DFT results

Calculations on Ta2NbAlB8 in P6/mmm, hexagonal with r2SCAN yield a density of 8.72 g/cm³, an energy above competing phases of 71 meV/atom, a cohesive energy of 6.80 eV/atom and a states at Fermi level of 0.24 per eV per atom. Calculations on the (411) Ni5Pd4 surface in I4/mmm, tetragonal with r2SCAN yield a surface energy of 1.74 J/m². Calculations on Cu8Si in Cmcm, orthorhombic with r2SCAN+rVV10 yield a mean surface energy of the equilibrium shape of 1.798 J/m², a flatness of the equilibrium shape of 1.02, an elongation of the equilibrium shape of 1.06, a sphericity of the equilibrium shape of 0.94 and a formation energy of a 5 nm particle of 0.122 eV per atom. With r2SCAN, we obtain for MgIn2SnN4 in I-42m, tetragonal a density of 6.03 g/cm³, an energy above competing phases of 19 meV/atom and a cohesive energy of 3.89 eV/atom. Calculations on the (311) CaB12 surface in Fm-3m, cubic with r2SCAN+rVV10 yield a surface energy of 2.64 J/m². Calculations on Li2V2Si2O9 in Pbcn with r2SCAN+U yield a formation energy of -2.72 eV per atom. With r2SCAN, we obtain for AgCd2AlS4 in I-42m, tetragonal a density of 4.35 g/cm³, an energy above competing phases of 0 meV/atom and a cohesive energy of 3.41 eV/atom. With r2SCAN, we obtain for Sc3MgAg4 in R-3m a calculated band gap of 0.00 eV. With LDA, we obtain for HfTi5N5 in C2/m, monoclinic a density of 7.13 g/cm³, an energy above competing phases of 46 meV/atom and a states at Fermi level of 0.50 per eV per atom. With r2SCAN, we obtain for the (111) AuCu3-type YSn3 surface a surface energy of 0.44 J/m². Calculations on La4B2N5 in C2/m with r2SCAN yield a calculated band gap of 0.00 eV. With r2SCAN, we obtain for Na8TbPaMo8O32 in I-4, tetragonal a shear modulus of 20 GPa and a Young's modulus of 54 GPa. Calculations on AgAlSnS4 in P4_322, tetragonal with r2SCANh yield a formation energy of -0.73 eV per atom. When BiSbO4 (C2/c) is measured, the volume is 12.86 Å³/atom (293 K, diffraction). With r2SCAN, we obtain for monoclinic BiSbO4 in C2/c, monoclinic (no spin) a volume of 14.2 Å³ per atom. With HSEsol, we obtain for ordered AgMg2Ga0.875Al0.125Te4 in I-42m, tetragonal a calculated band gap of 2.16 eV. Calculations on the (012) surface of Lu7Y8MnO16(O2)8 in P1 with r2SCAN yield a surface energy of 0.98 J/m². With r2SCAN, we obtain for the (010) Ca2PbO4 surface in Pbam, orthorhombic a surface energy of 1.22 J/m². Calculations on Sr2Ge3 in Cmcm, orthorhombic with r2SCAN yield a volume of 27.4 Å³ per atom. Calculations on Cu2ZnIn2S5 in Cm, monoclinic with an optimally tuned hybrid with spin-orbit coupling yield a calculated band gap of 1.43 eV. Calculations on AgZn2GaS4 in I-42m with HSE06 yield a volume of 20.8 Å³ per atom. With r2SCAN, we obtain for CuMg31O32 in P4/mmm a shear modulus of 106 GPa and a Young's modulus of 261 GPa. With r2SCAN+rVV10, we obtain for La3Pd2Cu9 in Immm a bulk modulus of 102 GPa. With HSE06, we obtain for Ti2Si2O7 in C2/m, monoclinic a calculated least direct gap of 3.18 eV and a density of 3.62 g/cm³. With r2SCAN, we obtain for the (110) Tl2ZnSnSe4 surface in I-42m, tetragonal an ionization potential of 4.77 eV.